calcium metasilicate-walstromite | r²SCAN+rVV10 | formation enthalpy: -3.31 eV/atom [measured: formation enthalpy = -1630 kJ/mol, or -3.379 eV/atom (wollastonite, 298 K, derived from reaction equilibria, phase equilibrium experiments)]
Zn2GeTe4 (No. 82) | r2SCAN | formation enthalpy: -0.33 eV/atom
SnSiO4 (P3121) | r2SCAN | formation enthalpy: -2.23 eV/atom
Zr3Mn4Ge4 (No. 71) | r2SCAN | formation enthalpy: -0.57 eV/atom
AgIn3Sb2Te2 (No. 115) | r²SCANh | formation enthalpy: -0.35 eV/atom
sodium gallate (NaGaO2) (No. 166) | r²SCANh | formation enthalpy: -2.06 eV/atom
Cr2SiO5 (No. 141) | r2SCAN | formation enthalpy: -2.65 eV/atom
SrAgAs (No. 194) | r2SCAN | formation enthalpy: -0.92 eV/atom
open-framework silicon (Si24) (No. 63) | r2SCAN | formation enthalpy: 0.11 eV/atom
orthorhombic GeS (Pnma) | r²SCAN+D3 | formation enthalpy: -0.28 eV/atom [measured: formation enthalpy = -69 kJ/mol (orthorhombic)]
ScZrOsIr (No. 216) | r2SCAN | formation enthalpy: -0.84 eV/atom
MnPt3 (No. 139) | r2SCAN | formation enthalpy: -0.44 eV/atom
Ca4SiN4 (No. 14) | r2SCAN | formation enthalpy: -1.26 eV/atom
Ag4(SO4)Se (No. 198) | r2SCAN | formation enthalpy: -0.75 eV/atom
CaYCu3 (No. 63) | r2SCAN | formation enthalpy: -0.16 eV/atom
wittichenite BiCu3S3 | r²SCAN+rVV10 | formation enthalpy: -0.29 eV/atom [measured: formation enthalpy = -209.9 kJ/mol (powder, 298 K, EMF with solid electrolyte)]